Simulation summary

Calculations on ordered SnS1.75Se0.25 [Pm] (-3% strain applied along the [100] axis) with SevenNet-l3i5+D3(BJ) (machine-learned potential) yield a volume of 23.1 A^3/atom.
With PBEsol, we obtain for IrNi2Cu2 [I4/mmm] a volume of 11.6 A^3/atom.
With PBEsol, we obtain for Ir1 Ru6 [P-3m1] (under 6 GPa pressure) a volume of 13.2 A^3/atom.
Calculations on Br2 Cs1 I1 Sn1 [P4/mmm] with PBE yield a volume of 44.0 A^3/atom.
Calculations on O2 Si1 [Fddd] with PBE yield a volume of 14.1 A^3/atom. Experiment gives O2 Si1 (P3221) a volume of 12.54 Å³/atom (diffraction).
Calculations on GeSiO4 [Cmmm] with PBEsol yield a volume of 8.7 A^3/atom.
With PBE, we obtain for Al2 Ba1 Hf1 O6 [P4/mmm] (under 7.5 GPa pressure) a volume of 10.4 A^3/atom.
Calculations on As2 Ga3 Sb1 [I-4m2] with AM05 yield a volume of 24.7 A^3/atom.
With PBEsol, we obtain for Cl3 P1 Y2 [P4/mmm] (+1% strain applied along the [110] axis) a volume of 26.2 A^3/atom.
With MACE-MPA-0 (machine-learned potential), we obtain for Hf4 Pt1 Si3 [Pm] a volume of 17.6 A^3/atom.
With PBE+D3(BJ), we obtain for Mg5S2Se2Te [I-4m2] a volume of 26.2 A^3/atom.
Calculations on Ag1 As1 O3 [R3m] with r2SCAN yield a volume of 14.3 A^3/atom. In the lab, Ag1 As1 O3 (Pca21) shows a volume of 13.57 Å³/atom (diffraction).
With PBEsol, we obtain for Sr3CoIrO6 [R-3c] (+4.5% biaxial strain in the (0001) plane) a volume of 14.0 A^3/atom.
With r2SCAN, we obtain for As1 Ga1 Mg3 [Pm-3m] a volume of 24.4 A^3/atom.
Calculations on In1 N3 Sc1 Y1 [P3m1] with r2SCAN yield a volume of 12.9 A^3/atom.
With PBE, we obtain for orthorhombic CaH2 (-1.6% equibiaxial strain in (010)) a volume of 11.6 A^3/atom. Experimentally, unstrained CaH2 (Pnma) has a volume of 12.23 Å³/atom (293 K, diffraction).